Simulation summary

## Nb4AsP3 (C2)
PBE results
mean atomic volume: 16 Å3/atom

## TiHf<sub>2</sub>NbO<sub>8</sub> (titanium hafnium niobium oxide) (Pmmm)
PET-OMat-S (machine-learned potential) results
mean atomic volume: 12 Å3/atom

## WMoO6 (P4/nmm), -0.5% biaxial strain in the (110) plane
PBE results
mean atomic volume: 14 Å3/atom

## GeSi5N8 (Pm), +1.2% uniaxial strain along [001]
PBEsol results
mean atomic volume: 11 Å3/atom

## Ga<sub>2</sub>Se<sub>3</sub> (gallium selenide) (P6<sub>1</sub>22)
PET-OMat-S (machine-learned potential) results
mean atomic volume: 26 Å3/atom
experiment: Ga2Se3 (Cc): volume 24.56 Å³/atom (diffraction)

## Zr3CN2 (C2/m)
r2SCAN+D3(BJ) results
mean atomic volume: 12 Å3/atom

## YAgO<sub>2</sub> (yttrium silver oxide) (P6<sub>3</sub>/mmc)
PBEsol results
mean atomic volume: 16 Å3/atom

## beta-Fe<sub>2</sub>PO<sub>5</sub> (I4<sub>1</sub>/amd), -0.8% uniaxial strain along [001]
MACE-MPA-0 (machine-learned potential) results
mean atomic volume: 12 Å3/atom
experiment: unstrained Fe2PO5 (I41/amd): volume 11.08 Å³/atom (293 K, diffraction)